Computed values

Calculations on LaBi2O4Cl (P4/mmm, #123) with PBEsol yield a Debye temperature ΘD from the average sound velocity of 249.1 K. Calculations on W3NbSe3Te5 (Pm) with LDA yield an average DOS within approximately ±0.4 eV of the Fermi level of 0.350 states/eV per atom. Calculations on rock-salt PbSe (Fm-3m) with PBE yield a bulk elastic modulus of 47 GPa. Experimentally, PbSe (Fm-3m) has a bulk modulus of 47.9 GPa (rock salt, 298 K, high-pressure neutron powder diffraction). With PBEsol, we obtain for ordered In0.5Al0.5YN2 (P3m1, #156) (+0.5% biaxial strain in the (0001) plane) an electron effective mass m* of 0.16 mₑ. Calculations on Mg2HgZn2O5 (R3m) with MACE-MPA-0 (machine-learned potential) yield a V/N of 13 Å³ per atom. With r²SCAN, we obtain for SrBiO2I (Cmcm, #63) a theoretical min. direct gap of 3.762 eV. With PBE, we obtain for ordered Hf0.25Zr0.5Ti0.25N (P2/m, #10) an average DOS within approximately ±0.4 eV of the Fermi level of 0.368 states/eV per atom and a ΔE relative to the Cmmm configuration of -14.21 meV atom⁻¹. Calculations on NiAs-type BeS with PET-OMAD-S+D3(BJ) (machine-learned potential) yield a formation enthalpy of -0.8 eV per atom. As measured, BeS (F-43m) has a formation enthalpy of -233 kJ/mol, or -1.21 eV/atom (298 K, thermochemical tables). Calculations on La2Se2HI (Pmm2, #25) (-1% biaxial strain in the (100) plane) with HSE06@PBE yield a theoretical electronic band gap of 0.9 eV. With rev-vdW-DF2, we obtain for PbZnS2 (P3m1, #156) a V/N of 26 Å³ per atom. With LDA, we obtain for SnPb5C4Ge2 (P3m1, #156) (at 0.5 GPa) a V/N of 20 Å³ per atom. Calculations on NiCu2Al (F-43m) with PBEsol (remark: without LO-TO splitting) yield a top zone-centre optical mode of 315 cm-1. With PET-OMat-S+D3(BJ) (machine-learned potential), we obtain for ordered In0.5Ga0.5As (P3m1, #156) (+0.75% biaxial strain in the (11-20) plane) a wavenumber of the lowest-lying optical phonon at the Brillouin zone centre (negative if imaginary) of 41.11 cm-1. Calculations on α-NaFeO2-type SrHfN2 with PBEsol yield a single-crystal elastic constant C33 of 365.1 GPa, a single-crystal elastic constant C44 of 113.1 GPa, a Voigt-Reuss-Hill Poisson ratio ν_VRH of 0.207, a vL (polycrystal) of 6.192 km s⁻¹, a shear sound speed (polycrystalline) of 3.762 km s⁻¹ and a Debye temperature ΘD from the average sound velocity of 513.9 K. Calculations on Si3Ge3N8 (Pm) (-2.25% biaxial strain in the (001) plane) with PBE (remark: doubtful: it includes the strain energy of another functional's geometry) yield a strain energy of 25.80 meV atom⁻¹. With LDA, we obtain for defect chalcopyrite ZnGa2Se4 (+3% biaxial strain in the (001) plane) a V/N of 23 Å³ per atom.